Relaxed structures from a DFT study of W on In's site in InP (F-43m); neutral

They can include metastable forms, forms that only their symmetry keeps from distorting, and reference structures, such as a clean host or a free molecule. Many lattices were held, and may come from another functional.

A supercell with the defect (31 In, 32 P and 1 W atoms, net moment 1 μB), relaxed in r2SCAN:
64
Lattice="0 11.8937 0 -11.8937 0 0 0 0 11.8937" pbc="T T T"
In -8.949 2.942 0.004
In -5.947 5.943 0.001
In 0 5.944 0
In -2.944 8.947 0.005
In -5.947 11.891 0
W 0 11.891 0
P -10.535 1.367 1.369
P -1.359 10.522 1.369
P -4.458 1.483 1.486
P -7.444 4.441 1.483
P -1.489 4.46 1.484
P -10.406 7.43 1.484
P -4.451 7.447 1.482
P -7.436 10.406 1.486
In -8.95 0.002 2.945
In -2.944 11.887 2.944
In -0.016 2.949 2.951
In -5.941 2.969 2.974
In -8.92 5.941 2.969
In -2.974 5.949 2.969
In -11.878 8.94 2.952
In -5.954 8.919 2.972
P -7.443 1.479 4.446
P -10.413 4.441 4.444
P -1.481 7.448 4.444
P -4.451 10.409 4.445
P -1.488 1.482 4.462
P -4.456 4.46 4.462
P -7.438 7.43 4.462
P -10.405 10.408 4.463
In -8.92 2.967 5.943
In -5.947 5.944 5.947
In 0 5.944 5.947
In -2.974 8.922 5.943
In -5.947 11.89 5.948
In 0 11.891 5.947
In -2.974 2.967 5.951
In -8.92 8.922 5.952
P -10.406 1.482 7.432
P -4.45 1.479 7.449
P -7.438 4.46 7.433
P -4.456 7.43 7.432
P -1.489 10.408 7.432
P -1.481 4.441 7.451
P -10.413 7.448 7.45
P -7.443 10.409 7.45
In -11.878 2.949 8.943
In -5.953 2.97 8.921
In -8.92 5.949 8.925
In -2.974 5.941 8.925
In -5.94 8.918 8.922
In -0.016 8.94 8.942
In -2.944 0.002 8.95
In -8.95 11.887 8.95
P -7.435 1.483 10.409
P -4.451 4.442 10.412
P -10.405 4.46 10.411
P -7.443 7.446 10.413
P -1.488 7.429 10.41
P -4.458 10.406 10.409
P -1.359 1.367 10.526
P -10.536 10.523 10.525
In -2.945 2.942 11.89
In -8.95 8.947 11.89

A supercell with the defect (107 In, 108 P and 1 W atoms, net moment 1 μB), relaxed in r2SCAN:
216
Lattice="0 17.8406 0 -17.8406 0 0 0 0 17.8406" pbc="T T T"
W -17.839 0.001 -0.001
In -11.898 -0.001 0.001
In -5.942 0 0
In -14.9 2.943 0.003
In -8.921 2.971 0
In -11.904 5.933 0
In -5.936 5.933 0
In 0 5.949 0
In -14.866 8.921 0
In -8.92 8.921 -0.001
In -2.974 8.92 0
In -11.904 11.907 0
In -5.936 11.907 0
In 0 11.892 0
In -8.92 14.869 0
In -2.94 14.9 0.001
P -16.483 1.369 1.365
P -1.359 16.475 1.366
P -10.408 1.485 1.485
P -4.457 1.487 1.485
P -13.397 4.438 1.482
P -7.433 4.457 1.487
P -1.486 4.463 1.483
P -16.353 7.434 1.486
P -10.412 7.428 1.483
P -4.459 7.431 1.485
P -13.381 10.41 1.486
P -7.428 10.413 1.483
P -1.488 10.407 1.486
P -16.354 13.38 1.483
P -10.408 13.384 1.487
P -4.442 13.404 1.481
P -13.384 16.355 1.486
P -7.433 16.356 1.485
In -14.902 0.004 2.94
In -2.941 -0.001 2.941
In -0.015 2.947 2.946
In -17.826 14.895 2.946
In -8.92 0 2.971
In -11.895 2.97 2.971
In -5.942 2.972 2.972
In -14.868 5.94 2.967
In -8.92 5.946 2.971
In -2.973 5.945 2.973
In -11.896 8.919 2.971
In -5.945 8.922 2.971
In 0 8.92 2.971
In -14.868 11.896 2.973
In -8.92 11.895 2.971
In -2.973 11.901 2.967
In -11.9 14.869 2.972
In -5.945 14.871 2.97
P -13.398 1.48 4.438
P -16.357 4.433 4.434
P -1.484 13.407 4.434
P -4.442 16.36 4.437
P -7.432 1.487 4.457
P -1.486 1.484 4.462
P -10.409 4.458 4.458
P -4.459 4.461 4.46
P -13.385 7.43 4.457
P -7.433 7.434 4.459
P -1.485 7.432 4.458
P -16.356 10.409 4.458
P -10.408 10.406 4.458
P -4.456 10.41 4.457
P -13.381 13.38 4.46
P -7.432 13.383 4.458
P -16.354 16.358 4.461
P -10.408 16.354 4.457
In -11.904 0 5.933
In -5.936 0 5.933
In 0 0 5.948
In -14.868 2.967 5.94
In -8.919 2.971 5.946
In -2.973 2.973 5.945
In -11.896 5.945 5.946
In -5.946 5.947 5.948
In 0.001 5.931 5.931
In -14.871 8.919 5.945
In -8.92 8.92 5.946
In -2.969 8.922 5.946
In -11.895 11.893 5.947
In -5.945 11.895 5.945
In 0 11.909 5.931
In -14.869 14.868 5.944
In -8.92 14.869 5.946
In -2.973 14.873 5.94
P -16.353 1.486 7.434
P -10.412 1.483 7.427
P -4.459 1.486 7.432
P -13.385 4.457 7.431
P -7.433 4.459 7.435
P -1.485 4.458 7.432
P -16.359 7.426 7.426
P -10.409 7.433 7.433
P -4.456 7.434 7.434
P -13.384 10.407 7.434
P -7.432 10.408 7.433
P -1.481 10.414 7.426
P -16.356 13.383 7.432
P -10.408 13.382 7.434
P -4.456 13.384 7.43
P -13.381 16.355 7.431
P -7.428 16.358 7.428
P -1.488 16.354 7.434
In -14.866 0 8.92
In -8.92 0.001 8.92
In -2.974 0 8.921
In -11.895 2.97 8.919
In -5.945 2.971 8.922
In 0 2.971 8.92
In -14.872 5.945 8.92
In -8.921 5.946 8.921
In -2.969 5.945 8.922
In -11.896 8.92 8.921
In -5.945 8.92 8.92
In 0 8.92 8.921
In -14.871 11.896 8.921
In -8.92 11.894 8.92
In -2.969 11.895 8.919
In -11.896 14.87 8.922
In -5.945 14.87 8.919
In 0 14.87 8.92
P -13.381 1.485 10.409
P -7.428 1.483 10.413
P -1.488 1.486 10.407
P -16.356 4.458 10.409
P -10.408 4.459 10.406
P -4.456 4.457 10.411
P -13.384 7.434 10.407
P -7.432 7.433 10.408
P -1.481 7.426 10.415
P -16.359 10.415 10.415
P -10.408 10.408 10.408
P -4.456 10.407 10.407
P -13.385 13.384 10.411
P -7.433 13.382 10.406
P -1.485 13.383 10.409
P -16.352 16.355 10.407
P -10.412 16.358 10.412
P -4.46 16.355 10.41
In -11.904 0 11.907
In -5.936 0 11.908
In 0 0 11.892
In -14.868 2.973 11.895
In -8.921 2.971 11.895
In -2.973 2.967 11.901
In -11.895 5.947 11.894
In -5.945 5.945 11.896
In -0.001 5.93 11.91
In -14.872 8.921 11.896
In -8.921 8.92 11.895
In -2.969 8.919 11.895
In -11.896 11.895 11.896
In -5.946 11.893 11.893
In 0.001 11.91 11.91
In -14.868 14.874 11.901
In -8.92 14.869 11.894
In -2.973 14.868 11.896
P -16.354 1.484 13.379
P -10.409 1.487 13.384
P -4.443 1.481 13.403
P -1.484 4.433 13.407
P -13.381 4.46 13.38
P -7.433 4.458 13.382
P -16.356 7.432 13.383
P -10.408 7.434 13.382
P -4.456 7.43 13.384
P -13.385 10.41 13.384
P -7.432 10.406 13.382
P -1.485 10.409 13.382
P -16.357 13.407 13.407
P -10.408 13.382 13.383
P -4.459 13.38 13.38
P -13.397 16.359 13.403
P -7.432 16.354 13.383
P -1.486 16.357 13.378
In -8.92 0 14.87
In -2.939 0.004 14.899
In -17.827 2.945 14.895
In -11.9 2.971 14.869
In -5.946 2.971 14.87
In -14.868 5.945 14.868
In -8.922 5.946 14.87
In -2.973 5.94 14.874
In -11.895 8.922 14.87
In -5.945 8.918 14.87
In 0 8.92 14.87
In -14.867 11.901 14.874
In -8.919 11.895 14.87
In -2.973 11.895 14.867
In -11.895 14.869 14.871
In -5.941 14.869 14.869
In -0.015 14.895 14.894
In -14.9 17.838 14.898
P -13.384 1.485 16.355
P -7.433 1.485 16.355
P -4.443 4.437 16.36
P -16.354 4.462 16.357
P -10.409 4.457 16.354
P -13.381 7.431 16.355
P -7.428 7.427 16.358
P -1.488 7.434 16.354
P -16.353 10.407 16.354
P -10.412 10.413 16.358
P -4.459 10.409 16.355
P -13.398 13.403 16.36
P -7.432 13.384 16.354
P -1.486 13.379 16.357
P -10.407 16.355 16.356
P -4.457 16.356 16.354
P -1.358 1.365 16.475
P -16.483 16.476 16.472
In -2.939 2.942 17.837
In -14.902 14.901 17.836

A supercell with the defect (31 In, 32 P and 1 W atoms, net moment 1 μB), relaxed in HSE06 with r2SCAN's correction to the forces for the k-mesh:
64
Lattice="0 11.8446 0 -11.8446 0 0 0 0 11.8446" pbc="T T T"
In -5.923 -0.001 0
W -0.001 0 0
In -8.911 2.933 0.005
In -2.937 2.933 0
In -5.923 5.92 0.002
In -0.001 5.922 0
In -8.912 8.909 -0.001
In -2.934 8.91 0.006
P -10.478 1.371 1.371
P -1.362 10.476 1.369
P -4.44 1.48 1.479
P -7.412 4.428 1.475
P -1.482 4.445 1.476
P -10.363 7.402 1.477
P -4.432 7.418 1.474
P -7.404 10.367 1.478
In -8.911 0.001 2.936
In -0.016 2.938 2.938
In -11.831 8.906 2.939
In -2.934 11.839 2.935
In -5.919 2.959 2.961
In -8.884 5.918 2.958
In -2.962 5.926 2.958
In -5.929 8.884 2.96
P -7.412 1.477 4.427
P -1.481 1.479 4.442
P -10.37 4.426 4.424
P -4.437 4.444 4.442
P -7.406 7.403 4.442
P -1.473 7.42 4.424
P -10.362 10.368 4.444
P -4.432 10.37 4.426
In -0.001 0.001 5.923
In -8.885 2.957 5.919
In -2.961 2.957 5.926
In -5.923 5.922 5.923
In -0.001 5.921 5.923
In -8.884 8.886 5.928
In -2.962 8.887 5.919
In -5.923 11.842 5.924
P -10.362 1.479 7.401
P -4.431 1.477 7.416
P -7.406 4.445 7.4
P -1.473 4.427 7.418
P -10.37 7.42 7.418
P -4.437 7.403 7.401
P -7.412 10.37 7.417
P -1.482 10.369 7.4
In -2.936 0.001 8.912
In -11.83 2.938 8.907
In -5.928 2.96 8.885
In -8.885 5.925 8.888
In -2.961 5.918 8.887
In -5.918 8.884 8.886
In -0.016 8.906 8.907
In -8.911 11.84 8.912
P -7.403 1.481 10.364
P -10.361 4.444 10.366
P -4.431 4.429 10.367
P -7.412 7.418 10.368
P -1.481 7.403 10.365
P -4.439 10.365 10.366
P -1.365 1.373 10.472
P -10.479 10.474 10.474

A supercell with the defect (31 In, 32 P and 1 W atoms, net moment 1 μB), relaxed in PBEsol with r2SCAN's correction to the forces for the k-mesh:
64
Lattice="0 11.8636 0 -11.8636 0 0 0 0 11.8636" pbc="T T T"
In -5.933 -0.001 0.001
W -0.001 -0.001 0.001
In -8.929 2.934 0.006
In -5.933 5.931 0.001
In -0.001 5.931 0.001
In -2.936 8.927 0.006
P -10.516 1.357 1.355
P -1.346 10.508 1.355
P -4.445 1.482 1.48
P -7.424 4.434 1.477
P -1.483 4.451 1.479
P -10.378 7.414 1.479
P -4.437 7.432 1.477
P -7.416 10.384 1.48
In -8.929 0.004 2.936
In -0.014 2.941 2.943
In -11.851 8.92 2.943
In -2.936 11.858 2.936
In -5.926 2.964 2.966
In -8.899 5.928 2.963
In -2.967 5.934 2.963
In -5.939 8.898 2.966
P -7.424 1.479 4.432
P -1.483 1.48 4.449
P -10.385 4.433 4.431
P -4.444 4.451 4.449
P -7.417 7.414 4.449
P -1.476 7.432 4.431
P -10.378 10.385 4.449
P -4.437 10.387 4.432
In -5.933 -0.001 5.933
In -0.001 -0.001 5.933
In -8.899 2.961 5.93
In -2.967 2.961 5.935
In -5.933 5.931 5.933
In -0.001 5.931 5.933
In -8.899 8.901 5.935
In -2.967 8.901 5.93
P -10.378 1.48 7.412
P -4.437 1.479 7.43
P -1.476 4.433 7.43
P -7.417 4.451 7.412
P -10.385 7.432 7.43
P -4.444 7.414 7.412
P -7.424 10.387 7.43
P -1.483 10.385 7.412
In -2.936 0.004 8.929
In -11.851 2.941 8.922
In -5.939 2.964 8.9
In -8.899 5.934 8.903
In -2.967 5.928 8.903
In -5.926 8.898 8.9
In -0.014 8.92 8.922
In -8.929 11.858 8.929
P -7.416 1.482 10.382
P -4.437 4.434 10.385
P -10.378 4.451 10.383
P -7.424 7.432 10.385
P -1.483 7.414 10.383
P -4.445 10.384 10.382
P -1.346 1.357 10.507
P -10.516 10.508 10.507
In -2.936 2.934 11.86
In -8.929 8.927 11.86
